Simulation summary

KYO2 in R-3m
functional: LDA
bulk elastic modulus: 98 GPa

B1 SrTe
functional: PBEsol
hole conductivity effective mass (directional harmonic mean): 0.330 m_0
G_Hill: 22.04 GPa
Hill Young's modulus EH: 54.94 GPa
stiffness matrix element C11: 87.52 GPa
stiffness matrix element C12: 10.40 GPa

L11 PtCu in #166, uniaxial [0001] strain of +4.5%
functional: EAM (force field)
remark: without LO-TO splitting
maximum zone-center phonon frequency (no LO-TO splitting): 216 cm^-1

B2NP in #8, uniaxial [010] strain of -1.5%
functional: PBE+D3(BJ)
calculated bandgap energy: 0.00 eV

rutile WO2 in #136
functional: PBEsol
bulk elastic modulus: 314 GPa

HfTiO4 in I41/amd
functional: HSE06
calculated Eg (direct): 5.259 eV

LiBPbO4 in #82
functional: PBEsol
average volume per atom: 11.7 Å³ per atom

Mg2FeBr6 in #225
functional: r2SCAN
magnetic moment: 0.47 Bohr magnetons per atom

1T-PdTe2, uniaxial [11-20] strain of -1.5%
functional: WC
mean density of states in a window of roughly ±0.2 eV centred on EF: 0.502 states/eV per atom
mean magnitude of the group velocity on the Fermi surface: 6.813 10⁵ m/s
strain-induced change in total energy: 1.165 meV per atom
applied uniaxial stress (σ > 0 for tension): -1.018 GPa

NaCl
functional: SCAN
hole conductivity effective mass (directional harmonic mean): 1.289 m_0

TiTaNbAl5 in #123
functional: r²SCAN+SOC
mean density of states in a window of roughly ±0.2 eV centred on EF: 0.322 states/eV per atom

rock-salt ScSb in Fm-3m
functional: PBEsol
average volume per atom: 24.5 Å³ per atom
lab value: volume = 25.05 Å³/atom (diffraction)

HgZnAs in #216
functional: PBEsol
remark: doubtful: the cell is unstable against strain in DFT
stiffness matrix element C11: 43.57 GPa
stiffness matrix element C12: 68.50 GPa
stiffness matrix element C44: -50.78 GPa

dolomite (CaMgC2O6), -2% equibiaxial strain in (0001)
functional: HSE06@PBE
calculated Eg (direct): 7.681 eV

Os in #194
functional: r2SCAN
lowest zone-centre optic mode frequency (negative when imaginary): 168.4 cm^-1
phonon resistivity ρph perpendicular to c at T = 300 K: 8.580 μΩ-cm
ρph(300 K) along c: 5.677 μΩ-cm
EPC constant λ: 0.437
electronic mean free path ℓ at 300 K: 8.285 nm
lab value: resistivity = 9.5 μΩ cm (hexagonal, 298 K), resistivity = 9.5 μΩ cm (hexagonal close packed, 293 K), electron–phonon coupling constant = 0.39 (by McMillan's formula)

FeSi-type RuSi in P213
functional: HSE06
calculated bandgap energy: 0.76 eV
lab value: band gap = 0.26 eV (electrical transport)